Computed values

compound; space group; system; method; V/N [Å^3/atom]; lab value
Li3MgNi4O8; R-3m; -; DFT (r2SCAN); 9; -
Mn1 O8 P2 Sr1; C2/c, monoclinic; -; r2SCAN+U; 12; -
Ho4 O9 Sr3; R3, rhombohedral; -; DFT (r2SCAN); 16; -
Co1 F6 Pd1 Rb2; Fm-3m, cubic; -; r2SCAN+U; 15; -
ordered Rb0.5Na0.5N3; C2/m, monoclinic; -; DFT (r2SCAN); 18; -
As2 Sn2 Sr1; R-3m, rhombohedral; -; r2SCAN+rVV10; 28; volume 27.27 Å³/atom (diffraction)
Si1 Te4; R-3m, rhombohedral; -; PBE+D3; 27; -
Re3 Ta1; Pm-3m, cubic; no spin; DFT (r2SCAN); 16; -
Lu5MoBi3; P63/mcm; -; DFT (r2SCAN); 25; -
niobium(V) oxynitride; Pmmn, orthorhombic; -; r2SCAN+D3; 12; NbON (P21/c): volume 10.65 Å³/atom (diffraction)
Cu2 La2 O6 Sr1; I4/mmm, tetragonal; -; DFT (r2SCAN); 13; -
scandium chromite; R-3, rhombohedral; -; r2SCAN+U; 11; -